Q: What does BEEF-vdW give for Co<sub>2</sub>SrGe<sub>2</sub> [#139]?
A: The atomic volume is 18.0 Å^3/atom.

Q: What does HSE06 give for Ga<sub>2</sub>Rb<sub>2</sub>SiGe [#187] (+1% biaxial strain in the (0001) plane)?
A: The atomic volume is 30.5 Å^3/atom.

Q: What does WC give for antifluorite dipotassium sulfide?
A: The atomic volume is 32.8 Å^3/atom.
When it is measured, the volume is 33.65 Å³/atom (diffraction).

Q: What does HISS give for tin(IV) selenide (SnSe<sub>2</sub>) [#4]?
A: The atomic volume is 33.7 Å^3/atom.
When SnSe2 (P-3m1) is measured, the volume is 25.74 Å³/atom (diffraction).

Task: estimate the LDA result for AlGa<sub>2</sub>In<sub>3</sub>Sb<sub>6</sub> [#115].
Answer: atomic volume 30.9 Å^3/atom

Q: What does N12 give for LiCaIrH6 [F-43m]?
A: The atomic volume is 9.2 Å^3/atom.

Task: estimate the PBEsol result for RbKCa2Sb2 [P4mm].
Answer: atomic volume 38.9 Å^3/atom

Q: What does PBEsol give for Ti<sub>2</sub>CuAs<sub>3</sub> [#115]?
A: The atomic volume is 15.6 Å^3/atom.

Q: What does r2SCAN give for Sc<sub>2</sub>GeSe [#166]?
A: The atomic volume is 21.0 Å^3/atom.

Q: What does LC-ωPBE give for kesterite silver zinc tin sulfide?
A: The atomic volume is 22.4 Å^3/atom.

Task: estimate the OFR2 result for AlScGe [#189].
Answer: atomic volume 17.6 Å^3/atom

Q: What does r2SCAN give for Zn<sub>2</sub>Mg<sub>2</sub>SeTe<sub>3</sub> [#8]?
A: The atomic volume is 29.4 Å^3/atom.

Q: What does r2SCAN give for K2CdThTe4 [P2/m]?
A: The atomic volume is 36.6 Å^3/atom.

Task: estimate the r2SCAN result for Co<sub>2</sub>LaB<sub>2</sub> [#70].
Answer: atomic volume 12.8 Å^3/atom

Q: What does PBEsol give for Ga<sub>7</sub>P<sub>2</sub>AsSb<sub>4</sub> [#160]?
A: The atomic volume is 25.2 Å^3/atom.

Q: What does LDA give for ordered Ca<sub>0.25</sub>Sr<sub>0.75</sub>S [#123]?
A: The atomic volume is 24.8 Å^3/atom.

Task: estimate the r2SCAN result for lead zirconium oxide (PbZrO<sub>3</sub>) [#11].
Answer: atomic volume 14.0 Å^3/atom
As measured, PbZrO3 (Pbam) has a volume of 14.25 Å³/atom (300 K, diffraction).

Task: estimate the PBEsol result for MgLa2SiO6 [I4/m].
Answer: atomic volume 10.9 Å^3/atom

Q: What does PBEsol give for Pd<sub>2</sub>YP<sub>2</sub> [#123]?
A: The atomic volume is 16.2 Å^3/atom.

Q: What does r2SCAN give for TaMoSi [P-62m]?
A: The atomic volume is 15.2 Å^3/atom.

Q: What does PET-OMat-S (machine-learned potential) give for BeGeN2 [I-42d] (+1.6% biaxial strain in the (001) plane)?
A: The atomic volume is 9.6 Å^3/atom.

Q: What does r2SCAN+rVV10 give for Pt2Ni2GeSi [P4mm]?
A: The atomic volume is 13.0 Å^3/atom.

Q: What does SevenNet-0 (machine-learned potential) give for BaTlSe6I [P-6m2]?
A: The atomic volume is 35.7 Å^3/atom.

Q: What does HISS give for InCdPSe [#160]?
A: The atomic volume is 26.7 Å^3/atom.

Task: estimate the OFR2 result for Ga<sub>3</sub>InZn [#8].
Answer: atomic volume 18.9 Å^3/atom

Task: estimate the r2SCAN+D3(BJ)-ATM result for Bi<sub>4</sub>MgO<sub>8</sub> [#2].
Answer: atomic volume 15.1 Å^3/atom

Task: estimate the HSE06 result for GaPd<sub>8</sub> [#139].
Answer: atomic volume 14.8 Å^3/atom

Task: estimate the GFN1-xTB (tight binding) result for 3R-niobium disulphide (remark: doubtful: it relaxed to a cell whose proportions differ from the given one's by over 8%).
Answer: atomic volume 15.9 Å^3/atom

Q: What does PBEsol give for ordered Sn<sub>0.2</sub>Ge<sub>0.7</sub>Si<sub>0.1</sub> [#44]?
A: The atomic volume is 24.7 Å^3/atom.

Q: What does MACE-MPA-0+D3(BJ) (machine-learned potential) give for boron antimonide (BSb) [#136]?
A: The atomic volume is 19.1 Å^3/atom.

Task: estimate the r2SCAN result for Co<sub>4</sub>Zr<sub>3</sub>Ge<sub>4</sub> [#71] (-0.8% biaxial strain in the (001) plane).
Answer: atomic volume 14.6 Å^3/atom

Q: What does GFN1-xTB (tight binding) give for ordered Sn<sub>0.125</sub>Si<sub>0.875</sub> [#35]?
A: The atomic volume is 24.3 Å^3/atom.